bcc Cr, (311) face, thickness t = 5.5 Å
functional: r²SCAN
calculated band gap: 0.00 eV
measured: bulk Cr (Im-3m): band gap 0 eV (a metal, no gap)

BaCuP$_{2}$O$_{7}$ (P$\bar{1}$, no. 2), neutral vacancy on the oxygen sublattice (site 6 of 7), 44 atoms per supercell, pure elements as reference
functional: r²SCAN+D3(BJ)
remark: doubtful: it includes the strain energy of another functional's geometry
formation energy: 4.60 eV

InAl$_{3}$As$_{2}$Sb$_{2}$ (P3m1, no. 156), (11$\bar{2}$0) face, thickness t = 10.6 Å
functional: r²SCAN
surface energy: 0.45 J/m2

Sr$_{2}$PtI (P2$_{1}$/m, no. 11), (100) face, thickness t = 12.3 Å
functional: r²SCAN+SOC
work function: 2.19 eV

Ni$_{2}$Cu$_{7}$ (P$\bar{3}$1m, no. 162)
functional: GGA-PBEsol
density of states within about 0.2 eV of the Fermi level: 0.530 states/eV per atom
shear modulus (Hill average): 68.78 GPa
Young's modulus (Hill average): 183.4 GPa
elastic constant C11: 304.2 GPa
elastic constant C12: 137.2 GPa
elastic constant C13: 111.0 GPa

BiInO$_{3}$ (Pnma, no. 62), (001) face, thickness t = 8.4 Å
functional: r²SCAN+rVV10
electron affinity: 2.76 eV

lizardite-1T (Mg$_{3}$H$_{4}$Si$_{2}$O$_{9}$), 2D sheet, 1L
functional: r²SCAN+D3(BJ)
remark: doubtful
ionization potential: 4.66 eV

InBi, (010) thin film, film thickness ~8 Å, plane indexed on the ordered lattice, Ga replacing the outermost In atoms
functional: GGA-PBEsol
remark: doubtful
density of states within about 0.2 eV of the Fermi level: 0.609 states/eV per atom

TaPtSe$_{3}$Te (Cm, no. 8)
functional: r²SCAN+SOC
remark: doubtful: it includes the strain energy of another functional's geometry
formation energy: -0.52 eV/atom

RaS$_{2}$ (C2/c, no. 15)
functional: HSE
lattice constant a: 9.498 Å
lattice constant b: 4.908 Å
lattice constant c: 9.341 Å

ScGeTe$_{3}$, substitutional selenium impurity at the tellurium site (next to 3 Ge and 3 Sc) in a sheet, 1/12 substitution
functional: r²SCAN+SOC
density of states within about 0.4 eV of the Fermi level: 0.400 states/eV per atom

In$_{6}$Al$_{2}$P$_{5}$As$_{3}$ (P1, no. 1), substitutional iron impurity at the aluminum site (next to 2 As and 2 P), 1/4 substitution
functional: HSE
calculated widest gap near the Fermi level: 1.081 eV
calculated gap between filled and empty levels: 1.081 eV
net spin moment of the cell: 5 μB
largest spin moment on one atom: 3.812 μB

Sc$_{4}$ZrNi$_{5}$ (P4/mmm, no. 123)
functional: WC
density of states within about 0.2 eV of the Fermi level: 0.821 states/eV per atom

AuAg$_{4}$In (P3m1, no. 156), (11$\bar{2}$0) face, thickness t = 8.9 Å
functional: HSE
remark: doubtful: it includes the strain energy of another functional's geometry
surface energy: 0.68 J/m2

PtNiSn$_{2}$ (P4mm, no. 99)
functional: GGA-PBEsol
density of states within about 0.4 eV of the Fermi level: 0.365 states/eV per atom

LiYMo$_{3}$O$_{8}$ (P3m1, no. 156), neutral vacancy on the molybdenum sublattice, 26 atoms per supercell, pure elements as reference
functional: HSE
formation energy: 4.43 eV

MgCd$_{4}$Hg$_{3}$S$_{8}$ (P3m1, no. 156)
functional: r²SCAN
lattice constant a: 4.158 Å
lattice constant c: 27.03 Å

Ti$_{3}$NiS$_{6}$ (R$\bar{3}$, no. 148)
functional: PBEsol+DMFT
largest lasting moment of a d shell in the paramagnet: 0.309 μB
largest instantaneous moment of a d shell: 1.502 μB
mass enhancement of the quasiparticles: 1.450

Ca$_{2}$ScPd$_{3}$ (P4/mmm, no. 123)
functional: r²SCAN+SOC
formation energy: -0.76 eV/atom

orthorhombic MgSiN2 (Pna21), Y substituting for Mg, 1 in 8
functional: HSE
substitution energy: 1.93 eV

Hf2Ni2AlSb (I-42d), (010) surface, 10.5 Å film
functional: HISS+SOC
electron affinity: 3.96 eV

NaMgAsO4 (I-4), Si substituting for As, 1 in 5
functional: r²SCAN
lattice constant a: 5.217 Å
lattice constant c: 7.765 Å
mean distance from the doped site to its 4 nearest neighbours: 1.622 Å
change in volume per atom: -0.132 %

Cd$_{2}$SSe (Pmmn, no. 59), (100) face, thickness t = 9.7 Å
functional: LDA
density of states within about 0.2 eV of the Fermi level: 0.252 states/eV per atom

MgPb$_{2}$S$_{2}$Se (P3m1, no. 156), (11$\bar{2}$0) face, thickness t = 10.1 Å
functional: HSE
calculated smallest direct gap: 1.483 eV